First-principles data

1. InLiO (P4/mmm), (001) plane strained biaxially by +0.5%: MACE-MPA-0 (machine-learned potential) mean atomic volume 13.7 Å³/atom
2. CCu3Se (Pmmm): DFT-LDA mean atomic volume 12.8 Å³/atom
3. CdSc2Te4 (I-4), under uniaxial strain of -4.5% in the [001] direction: DFT (PBE) mean atomic volume 37.6 Å³/atom
4. Si11Sn (Pmm2): PET-OMAD-S (machine-learned potential) mean atomic volume 21.0 Å³/atom
5. BeSiZr (P6_3/mmc), (10-10) plane strained biaxially by +1.5%: DFT (PBEsol) mean atomic volume 14.6 Å³/atom
6. Rb3Se4V (I-42m): PET-OMat-S (machine-learned potential) mean atomic volume 44.9 Å³/atom
7. YScN2 (P3m1), +2% biaxial strain in the (0001) plane: DFT (PBEsol) mean atomic volume 13.1 Å³/atom
8. PtS3Se3Sn2 (Cm), (001) plane strained biaxially by +0.8%: optB88-vdW mean atomic volume 23.8 Å³/atom
9. HfS8TiZr2 (P-42m): DFT (PBE) mean atomic volume 20.2 Å³/atom
10. BaCaHf2O6 (Amm2): SevenNet-0 (machine-learned potential) mean atomic volume 14.3 Å³/atom
11. Cl4CoLi2 (Cmmm), (001) plane strained biaxially by -3%: MACE-MPA-0 (machine-learned potential) mean atomic volume 18.8 Å³/atom
12. BiKO6Ru2 (Imm2), under uniaxial strain of -3% in the [001] direction: DFT (r2SCAN) mean atomic volume 12.0 Å³/atom
13. TiSi (Cmmm): DFT (PBE) mean atomic volume 14.6 Å³/atom
14. hcp lithium (P6_3/mmc), under uniaxial strain of -2% in the [11-20] direction: MEAM (force field) mean atomic volume 21.1 Å³/atom; vs experiment: unstrained Li (P63/mmc): volume 21.34 Å³/atom (78 K, diffraction)
15. PdSSe (P2_1/c): rev-vdW-DF2 mean atomic volume 20.4 Å³/atom
16. GeSi13 (R3m), +2.4% biaxial strain in the (0001) plane: DFT (PBEsol) mean atomic volume 21.0 Å³/atom